Hf2MnCo5B2 (hafnium manganese cobalt boride) (P4/mbm, no. 127) by r²SCAN -> formation enthalpy -0.49 eV atom⁻¹
AgTe2 (P-3m1) by rev-vdW-DF2 -> formation enthalpy 0.01 eV atom⁻¹
SnVF8 (Pmna) by r2SCAN+U+rVV10 -> formation enthalpy -2.79 eV atom⁻¹
Ca3PdP2 (Pnma) by r²SCAN -> formation enthalpy -1.20 eV atom⁻¹
BiSnSe3 (bismuth tin selenide) (R3m, no. 160) by r2SCAN+rVV10 -> formation enthalpy -0.39 eV atom⁻¹
HfTiO4 (I41/amd) by PBE0 -> formation enthalpy -3.34 eV atom⁻¹ [experiment: HfTiO4 (orthorhombic alpha-PbO2 type, disordered, Pbcn): formation enthalpy -2034 kJ/mol (powder, 298 K, oxide-melt solution calorimetry with tabulated oxide enthalpies)]
half-Heusler NiTiSb by DFT-LDA -> formation enthalpy -0.56 eV atom⁻¹
Ta2Os4ZnSn (P4/mmm) by HSE -> formation enthalpy -0.32 eV atom⁻¹
Au4InGa3O8 (P63/mmc) by r²SCAN -> formation enthalpy -1.27 eV atom⁻¹
Ta3C2 (R-3c) by r²SCAN -> formation enthalpy -0.64 eV atom⁻¹
NiAs-type nickel monotelluride (P6_3/mmc, no. 194) by r²SCAN -> formation enthalpy -0.15 eV atom⁻¹ [experiment: formation enthalpy -8.52 kcal/mol (NiAs type, 298 K)]
Sc5NbN6 (scandium niobium nitride) (C2/m, no. 12) by r²SCAN -> formation enthalpy -2.05 eV atom⁻¹
Mg3AlO2 (magnesium aluminum oxide) (P6_3/mmc, no. 194) by r²SCAN -> formation enthalpy -1.86 eV atom⁻¹
HfTi4N5 (hafnium titanium nitride) (I4/m, no. 87) by r²SCAN -> formation enthalpy -1.91 eV atom⁻¹
Rb9In4As7 (rubidium indium arsenide) (P-1, no. 2) by r2SCAN+rVV10 -> formation enthalpy -0.56 eV atom⁻¹
AuInAl (R-3m) by r²SCAN -> formation enthalpy -0.36 eV atom⁻¹